BaLaAgTe3 in Pnma by r2SCAN+rVV10 => cell volume per atom 34.2 A^3/atom
MgGa3As3Te in R3m by r2SCAN+rVV10 => cell volume per atom 25.0 A^3/atom
TiRh2 in Pnma by r2SCAN meta-GGA => cell volume per atom 14.2 A^3/atom
ε-FeSi in P213 by r2SCAN+rVV10 => cell volume per atom 10.9 A^3/atom
Hf23TiN12 in Pmm2 by r2SCAN meta-GGA => cell volume per atom 15.2 A^3/atom
Na2Sm2Ti3O10 in I4/mmm by r2SCAN meta-GGA => cell volume per atom 12.1 A^3/atom
KInTe2 in I4/mcm by r2SCAN meta-GGA => cell volume per atom 35.2 A^3/atom [experiment: volume 33.53 Å³/atom (diffraction)]
Ba3Ag2S4 in C2/c by r2SCAN meta-GGA => cell volume per atom 28.1 A^3/atom
Zr3Nb2Ge3 in P6_3/mcm by r2SCAN meta-GGA => cell volume per atom 18.6 A^3/atom
CuO in F-43m by r2SCAN meta-GGA => cell volume per atom 11.2 A^3/atom [experiment: CuO (C2/c): volume 9.85 Å³/atom (diffraction)]
Ca2Zn5Si in Cmcm by r2SCAN meta-GGA => cell volume per atom 19.0 A^3/atom
Zr8Nb7MoC16 in P-1 by r2SCAN meta-GGA => cell volume per atom 12.0 A^3/atom
PbSn3 in P-4m2 by r2SCAN+rVV10 => cell volume per atom 36.4 A^3/atom
Pb2ZrSe4 in Pbam by r2SCAN+rVV10 => cell volume per atom 28.0 A^3/atom
MgZrBi in P4/nmm by r2SCAN meta-GGA => cell volume per atom 24.4 A^3/atom
Ta3N5 in Cmcm by r2SCAN meta-GGA => cell volume per atom 12.8 A^3/atom [experiment: volume 12.73 Å³/atom (diffraction)]
YBi7V24O72 in C2 by r2SCAN meta-GGA => cell volume per atom 15.2 A^3/atom
FeCo3Al2 in P4/mmm by r2SCAN meta-GGA => cell volume per atom 11.4 A^3/atom
ZnRu2O6 in P321 by r2SCAN meta-GGA => cell volume per atom 10.2 A^3/atom
RuBe3 in I4/mmm by r2SCAN meta-GGA => cell volume per atom 9.3 A^3/atom
Ca7BeGe16O40 in P1 by HSE06 hybrid DFT => cell volume per atom 11.3 A^3/atom
Pd2P2O7 in C2/c by r2SCAN meta-GGA => cell volume per atom 12.7 A^3/atom
Ga2GeTe in I-42d by HSEsol => cell volume per atom 25.9 A^3/atom
GdCuO2 in R-3m by r2SCAN+U => cell volume per atom 16.1 A^3/atom